Calculated properties

Compound; Symmetry; Theory; Remark; Volume [Å³/atom]; experiment
ZnSnS3; R-3; rev-vdW-DF2; -; 21.5; -
BSb; P4₂/mnm; DFT-PBEsol; -; 18.9; -
ordered PbS₀.₆Te₀.₄; R3̄m; DFT-PBEsol; -; 28.6; -
Y2Co2Ga; Cmmm; MACE-MPA-0 (machine-learned potential); -; 19.4; -
PdGa₃Sn; P2₁/m; DFT-r2SCAN; -; 18.6; -
fluorite-type RaF₂; -; DFT-r2SCAN; -; 21.8; volume = 21.65 Å³/atom (diffraction)
Ti₆Al₂C; Fm3̄m; DFT-PBEsol; -; 15.1; -
Ba3WO6; R-3; DFT-r2SCAN; -; 18.5; -
HgZn₂SSe₂; P1; DFT-PBEsol; doubtful: it relaxed to a cell whose proportions differ from the given one's by over 8%; 23.1; -
Rb₂Cd₂OSeS; P1̄; DFT-PBEsol; -; 25.7; -
In₂Se₅; Cc; r2SCAN+D3(BJ); -; 27.8; -
In₂O₃; C2/m; DFT-PBEsol; -; 13.2; In2O3 (R-3c): volume = 12.61 Å³/atom (diffraction)
TaMn₃Cr₂; Cmmm; DFT-r2SCAN; doubtful; 14.5; -
K₂CdGeSe₂S₂; C2; DFT-r2SCAN; -; 26.3; -
CaO₂; Immm; optB88-vdW; -; 13.0; -
YSeS; P1; DFT-PBEsol; -; 23.9; -
MoPt₅Cu₄; P4/mmm; DFT-r2SCAN; -; 13.8; -
VIr5; Amm2; DFT-r2SCAN; -; 14.0; -
Ba2AgB2S6; C2/m; DFT-PBEsol; -; 22.3; -
Hg3SeTe2; Imm2; PET-OMAD-S (machine-learned potential); -; 32.6; -
LiMgWPd9; I4/mmm; DFT-r2SCAN; -; 14.9; -
AgSn₅Sb₄; I4/mmm; r2SCAN+D3(BJ)-ATM; -; 27.5; -
WMo₂STe₅; Cm; rev-vdW-DF2; -; 24.5; -
Ni₂Cu₄Sn₇Sb; Pm; PET-OMat-S (machine-learned potential); -; 20.1; -
Mg₂ZrPb; P4/mmm; DFT-r2SCAN; -; 22.0; -
Nb₈Mo; I4/mmm; DFT-PBEsol; -; 17.2; -
Hf4SiC2; Cmcm; DFT-HSE06; -; 15.5; -
HfZr₂W₃N₆; P3; DFT-r2SCAN; -; 11.7; -
IrCuS3; C2/m; SevenNet-l3i5 (machine-learned potential); -; 16.8; -
AgCd₂GaO₄; Aem2; DFT-r2SCAN; -; 15.0; -
HfZr₂Ru₃; P3̄m1; PET-MAD-S 1.6 (machine-learned potential); -; 17.4; -
Sc₂BiSe; C2/m; r2SCAN+D3(BJ)+SOC; -; 23.0; -